Computed values

Q: What does r²SCAN give for GaMgGd in P-62m?
A: The calculated VBM–CBM gap is 0.0 eV.

Q: What does HSE06 give for K2Mn2(P2O7)F2 in Pbcn?
A: The calculated VBM–CBM gap is 4.9 eV.

Q: What does HSE06 give for Cu2SnTe4 in I-42m?
A: The calculated VBM–CBM gap is 0.0 eV.

Q: What does r²SCAN give for BeNa2SiS4 in I-4?
A: The calculated VBM–CBM gap is 4.3 eV.

Task: estimate the HSE06 result for Li3NbO4 in I-43m.
Answer: calculated VBM–CBM gap 5.5 eV

Q: What does HSE06 give for AcN2 in C2/c?
A: The calculated VBM–CBM gap is 0.0 eV.

Task: estimate the HSE06 result for Zr3GeC2 in P63/mmc.
Answer: calculated VBM–CBM gap 0.0 eV

Task: estimate the r²SCAN result for In3Fe2Ca in Cmcm.
Answer: calculated VBM–CBM gap 0.0 eV

Q: What does GW (G0W0 from r²SCAN) give for wurtzite MnSe?
A: The calculated VBM–CBM gap is 3.4 eV.
When MnSe (P63mc) is measured, the band gap is 3.5 eV (nanostructure, optical gap).

Task: estimate the HSE06 result for LaAcH6 in R-3m.
Answer: calculated VBM–CBM gap 0.7 eV

Q: What does HSE06 give for VCrNa2Se4 in P2/m?
A: The calculated VBM–CBM gap is 1.1 eV.

Task: estimate the HSE06 result for In2Zn3O6 in P1.
Answer: calculated VBM–CBM gap 2.4 eV
As measured, In2Zn3O6 (lamellar, wurtzite-type ZnO slabs interspersed with InO3 lamella, R-3m) has a band gap of 2.6 eV.

Q: What does HSE06 give for Sr3CaNi2W2O12 in P1?
A: The calculated VBM–CBM gap is 4.4 eV.

Q: What does GW (G0W0 from r²SCAN) give for AlGeO3 in P-31m?
A: The calculated VBM–CBM gap is 6.2 eV.

Q: What does HSE06 give for K3HCl2 in Immm?
A: The calculated VBM–CBM gap is 5.2 eV.

Task: estimate the r²SCAN+rVV10 result for PuHgLi2Cl8 in P2/m.
Answer: calculated VBM–CBM gap 1.1 eV